DFT results

SrMgHg2 [No. 225] by r2SCAN, for the best-conducting or the mean polarisation => energy ħω_pl of the lowest plasma resonance (highest-conductivity or mean polarisation) 7.21 eV
LiMnSe2 [No. 123] by r2SCAN => largest atomic magnetic moment 4.13 Bohr magnetons, magnetization 0.63 T, magnitude of the spin polarization at the Fermi level 95 %, energy of the lowest non-ferromagnetic order relative to the ferromagnetic state 47 meV per magnetic atom
ScP5 [No. 11] by r2SCAN with independent particles and G0W0's gap, at long wavelengths => long-wavelength birefringence in the independent-particle approximation 0.198, long-wavelength refractive index (IPA) 3.65
NaAgIn4Sn [No. 123] by anisotropic Eliashberg theory in PBEsol => superconducting critical temperature Tc (anisotropic Migdal–Eliashberg) 2.8 K
AgBiTe2 [No. 166] by HSE06 => V/N 29 A^3/atom [experiment: AgBiTe2 (P-3m1): volume 29.89 Å³/atom (diffraction)]
LiMg4In [No. 65] by r2SCAN => crystal density 2.81 g/cc, signed distance to the hull of all other phases (positive above) 22 meV/atom, energy of cohesion 1.92 eV atom⁻¹, density of states at the Fermi level 0.33 per eV per atom
As4O7 [No. 166] by r2SCAN+D4 => magnetic moment 0.0 μB/atom
La2NBr3 [No. 15] by r2SCAN => heat of formation -2.2 eV atom⁻¹
PbGe2Br3Cl3 [No. 157] by rev-vdW-DF2 => heat of formation -0.9 eV atom⁻¹
ScAl3O6 [Cm] by r2SCAN => static relative permittivity 10
ZnBeTe2 [No. 122] by HSE06 => V/N 25 A^3/atom
MgPt5P [No. 123] by r2SCAN => plasma energy ħω_p (r2SCAN) 4.45 eV, electrical resistivity of a square nanowire 8 nm wide at 300 K (r2SCAN) 31.0 μΩ-cm, phonon-limited resistivity at 77 K from the Ziman formula (r2SCAN) 2.67 μΩ-cm, temperature coefficient of resistivity (TCR) due to electron-phonon scattering at 300 K 0.36 % per K, Drude relaxation time at 300 K (r2SCAN) 16.7 fs, resistivity ratio of the least conductive to the most conductive direction at the r2SCAN level 1.02